DFT results

Q: What does HSE06 give for GaGe2SbSe5 (P3m1, trigonal)?
A: The calculated energy gap is 0.42 eV.

Task: estimate the MACE-MPA-0 (machine-learned potential) result for GaInO3 (P63/mmc, hexagonal) (lattice fixed to that of ScInO3) (remark: without LO-TO splitting).
Answer: ω_max(Γ) 526 cm⁻¹

Q: What does PBE+U give for Eu2BN2F (Pnma, orthorhombic)?
A: The total magnetic moment per atom is 2.33 μB per atom.

Task: estimate the PET-OMat-S (machine-learned potential) result for ThCr2Si2-type BaCo2As2.
Answer: mean atomic volume 20.0 Å³ per atom

Q: What does r2SCAN give for In5AlAs6 (Cm) (-3% uniaxial strain along [100])?
A: The cell parameter a is 21.95 Å, the unit-cell parameter b is 4.276 Å, the cell length c is 7.443 Å, the density is 5.373 g/cm3, the average nearest-neighbor distance is 2.561 Å and the shortest In–X distance (X in the first shell) is 2.598 Å.

Task: estimate the PBE result for Sr2MgReO6 (Fm-3m, cubic) (sheared by +4.5% between the [001] and [110] axes).
Answer: calculated energy gap 0.00 eV

Task: estimate the MACE-MPA-0 (machine-learned potential) result for HYO2 (Pmn21, orthorhombic).
Answer: softest optical mode frequency at q = 0 (negative if unstable) 112.0 cm⁻¹

Task: estimate the PBE result for Al (Fm-3m) (remark: doubtful).
Answer: mean magnitude of the group velocity on the Fermi surface 14.55 10⁵ m/s

Task: estimate the PBE result for ZrSiO4 (P-4m2, tetragonal).
Answer: mean atomic volume 10.6 Å³ per atom
Experiment gives ZrSiO4 (I41/amd) a volume of 10.88 Å³/atom (diffraction).

Task: estimate the PBE result for SrPbTiSnO6 (F-43m).
Answer: cell parameter a 8.075 Å, density 7.031 g/cm3 and average nearest-neighbor distance 2.157 Å

Task: estimate the revTPSS result for Cd3SeTe2 (Cm, monoclinic) (Cm ordering, 44% unlike pairs) (remark: doubtful: it includes the strain energy of another functional's geometry).
Answer: heat of formation -0.41 eV/atom

Q: What does PBEsol give for MgTaNbO6 (P-421m)?
A: The mean atomic volume is 11.4 Å³ per atom.

Task: estimate the PBE result for InS (Pnnm) (remark: doubtful).
Answer: cell parameter a 4.881 Å
Experimentally, it has a = 4.443, b = 10.642, c = 3.94 Å (diffraction, on the paper's own axes).

Q: What does r²SCAN+rVV10 give for TiSn2S4Se2 (P-3m1) (remark: doubtful: it includes the strain energy of another functional's geometry)?
A: The heat of formation is -0.82 eV/atom.

Q: What does PBE give for HfAl (P-6m2, hexagonal)?
A: The density is 8.664 g/cm3, the average nearest-neighbor distance is 3.001 Å, the cell parameter a is 3.062 Å, the cell length c is 4.850 Å and the average of the 12 shortest interatomic distances from the Al site is 3.032 Å.
As measured, HfAl (Bf type, Cmcm) has a density of 9.07 g/cm³ (powder, X-ray density from cell).

Task: estimate the r²SCAN+D4 result for Cd2ZnS3 (Imm2, orthorhombic).
Answer: calculated min. direct gap 1.800 eV